Simulation summary

r2SCAN run on La2CoIn5Ga5 (I-4m2), -0.5% biaxial strain in the (100) plane finished: average volume per atom = 23 A^3/atom
LDA run on magnesium bismuth tin oxide (MgBi2SnO6) (Cm) (remark: doubtful: it includes the strain energy of another functional's geometry) finished: E_f = -1.7 eV atom⁻¹
PBEsol run on rock-salt SnSe (Fm-3m), +1.6% biaxial strain in the (001) plane, other dimensions held finished: total energy per atom referenced to zero strain = 5.745 meV atom⁻¹, average in-plane stress (tensile positive) = 2.289 GPa
MACE-MPA-0+D3(BJ) (machine-learned potential) run on lutetium gallium oxide (Lu3GaO6) (R3) finished: modulus of rigidity (Hill average) = 69.82 GPa, E_VRH = 183.3 GPa, elastic constant C11 = 289.5 GPa, elastic constant C12 = 148.3 GPa, elastic constant C13 = 105.6 GPa, elastic constant C33 = 205.2 GPa
LDA run on lead cadmium telluride (PbCdTe2) (R-3m), +1.2% uniaxial strain along [0001] finished: average volume per atom = 29 A^3/atom
PBEsol run on copper indium oxide (CuInO2) (R3m), at 1.5 GPa finished: DOS near E_F (about ±0.2 eV) = 0.376 states/eV per atom, mean Fermi speed = 1.911 10⁵ m/s
r2SCAN run on Pb2ZrTiO6 (P4mm) finished: average volume per atom = 14 A^3/atom
MACE-MPA-0 (machine-learned potential) run on Al4GeO8 (C2/m) finished: bulk modulus K = 169 GPa
PBEsol run on intermetallic Pt2NiCuAl5 (P3m1), -1.5% uniaxial strain along [0001] (remark: doubtful) finished: total energy per atom referenced to zero strain = 0.581 meV atom⁻¹
r2SCAN run on Al2Zr2O7 (C2/m), at 12 GPa finished: unit-cell parameter a = 7.480 Å, length of lattice vector b = 6.899 Å, c = 4.996 Å, theoretical density = 4.629 g/cc, ⟨d_NN⟩ = 1.797 Å, shortest Al–neighbor distance in the first coordination shell = 1.709 Å
LDA run on ordered Mg0.5Zn0.5O (Pm), -0.75% biaxial strain in the (001) plane finished: harmonic mean of the directional hole effective masses = 1.043 m0
optB88-vdW run on WMoTe4 (P-3m1) finished: average volume per atom = 27 A^3/atom
PBE run on manganese platinum copper antimonide (Mn3PtCu2Sb3) (P3m1) finished: magnetization M = 1.4 μB/atom
HSE06@PBE run on cubic lanthanum aluminium oxide (Pm-3m), -1.6% uniaxial strain along [111] finished: calculated electronic band gap = 5.1 eV [expt.: unstrained LaAlO3 (amorphous): band gap 5.6 eV]
PBE run on Zn5S3SeTe (Imm2) finished: E_f = -0.7 eV atom⁻¹
PET-MAD-S 1.6 (machine-learned potential) run on ZrSi2NbN4 (Cmmm) finished: average volume per atom = 11 A^3/atom
PBEsol run on indium gallium antimonide (In2GaSb3) (Imm2), +2.4% uniaxial strain along [100] finished: average volume per atom = 33 A^3/atom
PBE run on TaMo (Cmmm), +0.75% biaxial strain in the (100) plane finished: average volume per atom = 17 A^3/atom
PBE run on tungsten titanium vanadium oxide (WTi2VO8) (C2/m), +0.5% biaxial strain in the (010) plane finished: maximum first-shell bond length around oxygen = 2.041 Å, relative change in the (010) interplanar spacing = -0.329 %
GLLB-SC run on zirconium(IV) bromide (ZrBr4) (P2/c), -1.5% biaxial strain in the (001) plane finished: calculated min. direct gap = 4.683 eV
PBEsol run on CdZn3S2Se2 (P3m1) finished: average volume per atom = 22 A^3/atom
LDA run on digallium trisulfide (Ga2S3) (Imm2), at 2 GPa finished: unit-cell parameter a = 3.576 Å, length of lattice vector b = 10.73 Å, c = 5.088 Å, theoretical density = 4.008 g/cc, ⟨d_NN⟩ = 2.222 Å, shortest S–neighbor distance in the first coordination shell = 2.184 Å [expt.: Ga2S3 (Cc) at ambient pressure: density 3.65 g/cm³ (298 K)]
PBE+D3(BJ) run on WMoSe3S (P3m1) finished: calculated min. direct gap = 1.022 eV
r2SCAN+D4 run on indium gallium copper oxide (InGaCuO4) (R3m), -1.5% uniaxial strain along [11-20] finished: magnetization M = 0.1 μB/atom
WC run on intermetallic Li2AgBi (F-43m), +0.5% uniaxial strain along [001] finished: DOS near E_F (about ±0.2 eV) = 0.066 states/eV per atom
MACE-MPA-0 (machine-learned potential) run on gallium aluminum phosphide (Ga2AlP3) (C222) finished: E_f = -0.5 eV atom⁻¹
LDA run on ScGaAl2O6 (Cm) finished: calculated min. direct gap = 3.783 eV
PBE+D3(BJ) run on ordered CdS0.5Se0.5 (P-4m2) (remark: without LO-TO splitting) finished: highest Γ-point phonon frequency = 250 cm^-1
GW (G0W0@PBEsol) run on germanium(II) sulfide (GeS) (Cmcm), on the lattice of GeSe finished: calculated min. direct gap = 1.516 eV [expt.: unstrained GeS (Pnma): smallest direct gap 1.6 eV (single crystal, room-temperature absorption)]
SCAN run on ordered PtGe0.5Si0.5 (Pmc21) finished: calculated electronic band gap = 0.0 eV
LDA run on Cr2OSe (P-4m2), no spin finished: DOS near E_F (about ±0.4 eV) = 1.190 states/eV per atom
LDA run on Sr2HfTiO6 (Amm2), -2% biaxial strain in the (001) plane finished: harmonic mean of the directional hole effective masses = 1.429 m0